* tetragonal ZrOS, start: r²SCAN: G0W0@r2SCAN least direct gap by G0W0 from r2SCAN 1.85 eV, excess of the least direct gap over the band gap by G0W0 from r2SCAN 0.00 eV
* zircon-type ScPO4, start: r²SCAN: G0W0@r2SCAN least direct gap by G0W0 from r2SCAN 8.29 eV, excess of the least direct gap over the band gap by G0W0 from r2SCAN 0.27 eV
* MgGeP2 (I-42d), start: r²SCAN: G0W0@r2SCAN least direct gap by G0W0 from r2SCAN 2.31 eV, excess of the least direct gap over the band gap by G0W0 from r2SCAN 0.00 eV [experimental value: MgGeP2 (sphalerite, F-43m): band gap 2.0 eV]
* Pr3DyO6 (R-3): G0W0@r2SCAN (remark: 4f levels left out) least direct gap by G0W0 from r2SCAN 5.82 eV, excess of the least direct gap over the band gap by G0W0 from r2SCAN 0.03 eV
* Ba2YGaTe5 (Cmc21), start: r²SCAN: G0W0@r2SCAN least direct gap by G0W0 from r2SCAN 1.48 eV, excess of the least direct gap over the band gap by G0W0 from r2SCAN 0.00 eV [experimental value: band gap 1.08 eV (powder, diffuse reflectance)]
* monoclinic LaPO4, start: r²SCAN: G0W0@r2SCAN least direct gap by G0W0 from r2SCAN 9.22 eV, excess of the least direct gap over the band gap by G0W0 from r2SCAN 0.12 eV [experimental value: band gap 8.7 eV]
* Sm3NS3 (Pnma, no. 62): G0W0@r2SCAN (remark: 4f levels left out) least direct gap by G0W0 from r2SCAN 2.50 eV, excess of the least direct gap over the band gap by G0W0 from r2SCAN 0.00 eV
* Ca3SnSe4 (P4/mmm), start: r²SCAN: G0W0@r2SCAN least direct gap by G0W0 from r2SCAN 0.98 eV, excess of the least direct gap over the band gap by G0W0 from r2SCAN 0.00 eV
* ZnTiF6 (R-3, no. 148), start: r²SCAN: G0W0@r2SCAN least direct gap by G0W0 from r2SCAN 8.46 eV, excess of the least direct gap over the band gap by G0W0 from r2SCAN 0.03 eV
* PdGeS (Pca21, no. 29), start: r²SCAN: G0W0@r2SCAN least direct gap by G0W0 from r2SCAN 1.09 eV, excess of the least direct gap over the band gap by G0W0 from r2SCAN 0.47 eV
* TiNF (Pmmn, no. 59), start: r²SCAN: G0W0@r2SCAN least direct gap by G0W0 from r2SCAN 1.87 eV, excess of the least direct gap over the band gap by G0W0 from r2SCAN 0.00 eV
* In2Te5 (C2/m, no. 12), start: r²SCAN: G0W0@r2SCAN least direct gap by G0W0 from r2SCAN 1.64 eV, excess of the least direct gap over the band gap by G0W0 from r2SCAN 0.46 eV
* AgMg2AlTe4 (I-42m, no. 121), start: r²SCAN: G0W0@r2SCAN least direct gap by G0W0 from r2SCAN 3.18 eV, excess of the least direct gap over the band gap by G0W0 from r2SCAN 0.00 eV
* KDyO2 (R-3m, no. 166): G0W0@r2SCAN (remark: 4f levels left out) least direct gap by G0W0 from r2SCAN 6.37 eV, excess of the least direct gap over the band gap by G0W0 from r2SCAN 0.00 eV
* ottemannite Sn2S3 (Pnma), start: r²SCAN: G0W0@r2SCAN least direct gap by G0W0 from r2SCAN 1.30 eV, excess of the least direct gap over the band gap by G0W0 from r2SCAN 0.05 eV
* Zn2HfO4 (C2/m, no. 12), start: r²SCAN: G0W0@r2SCAN least direct gap by G0W0 from r2SCAN 5.12 eV, excess of the least direct gap over the band gap by G0W0 from r2SCAN 0.00 eV
* RbYS2 (R-3m, no. 166), start: r²SCAN: G0W0@r2SCAN least direct gap by G0W0 from r2SCAN 4.80 eV, excess of the least direct gap over the band gap by G0W0 from r2SCAN 0.74 eV
* YInS3 (P21/m, no. 11), start: r²SCAN: G0W0@r2SCAN least direct gap by G0W0 from r2SCAN 3.56 eV, excess of the least direct gap over the band gap by G0W0 from r2SCAN 0.05 eV
* YCuTe2 (P2/m), start: r²SCAN: G0W0@r2SCAN least direct gap by G0W0 from r2SCAN 1.40 eV
* La2Pd2O5 (P42/m, no. 84): G0W0@r2SCAN least direct gap by G0W0 from r2SCAN 2.77 eV, excess of the least direct gap over the band gap by G0W0 from r2SCAN 0.10 eV
* K4SCl2 (I41/amd, no. 141), start: r²SCAN: G0W0@r2SCAN least direct gap by G0W0 from r2SCAN 4.81 eV, excess of the least direct gap over the band gap by G0W0 from r2SCAN 0.08 eV
* Cd5TeSe4 (P3m1), start: r²SCAN: G0W0@r2SCAN least direct gap by G0W0 from r2SCAN 1.04 eV, excess of the least direct gap over the band gap by G0W0 from r2SCAN 0.00 eV [experimental value: CdSe0.8Te0.2 (alloy, P63mc): band gap 1.56 eV (film, optical absorption)]
* ZnIn2SnP4 (I-42m, no. 121), start: r²SCAN: G0W0@r2SCAN least direct gap by G0W0 from r2SCAN 1.53 eV, excess of the least direct gap over the band gap by G0W0 from r2SCAN 0.00 eV
* HfW2O8 (C2/c), start: r²SCAN: G0W0@r2SCAN least direct gap by G0W0 from r2SCAN 5.71 eV, excess of the least direct gap over the band gap by G0W0 from r2SCAN 0.02 eV
* In2AlP3 (I-4m2, no. 119), start: r²SCAN: G0W0@r2SCAN least direct gap by G0W0 from r2SCAN 2.23 eV, excess of the least direct gap over the band gap by G0W0 from r2SCAN 0.00 eV
* Ba4Hf3O10 (I4/mmm), start: r²SCAN: G0W0@r2SCAN least direct gap by G0W0 from r2SCAN 5.87 eV, excess of the least direct gap over the band gap by G0W0 from r2SCAN 0.13 eV
* alpha-ZnP2 (P43212, no. 96), start: r²SCAN: G0W0@r2SCAN least direct gap by G0W0 from r2SCAN 2.39 eV, excess of the least direct gap over the band gap by G0W0 from r2SCAN 0.13 eV [experimental value: smallest direct gap 2.46 eV (at an unstated temperature)]
* Ga4SiO8 (C2/m, no. 12), start: r²SCAN: G0W0@r2SCAN least direct gap by G0W0 from r2SCAN 5.67 eV, excess of the least direct gap over the band gap by G0W0 from r2SCAN 0.01 eV
* ScTaO4 (P21/c), start: r²SCAN: G0W0@r2SCAN least direct gap by G0W0 from r2SCAN 5.94 eV, excess of the least direct gap over the band gap by G0W0 from r2SCAN 0.00 eV
* ordered Cd0.5Zn0.5Se (P-4m2, no. 115), start: r²SCAN: G0W0@r2SCAN least direct gap by G0W0 from r2SCAN 2.16 eV, excess of the least direct gap over the band gap by G0W0 from r2SCAN 0.00 eV [experimental value: Cd0.5Zn0.5Se (alloy, F-43m): band gap 2.1 eV (experimental value quoted from Adachi's 2009 compilation)]
* K2PbTe2 (Cmc21), start: r²SCAN: G0W0@r2SCAN least direct gap by G0W0 from r2SCAN 2.03 eV, excess of the least direct gap over the band gap by G0W0 from r2SCAN 0.14 eV
* ZnAlSbTe (R3m, no. 160), start: r²SCAN: G0W0@r2SCAN least direct gap by G0W0 from r2SCAN 2.22 eV, excess of the least direct gap over the band gap by G0W0 from r2SCAN 0.00 eV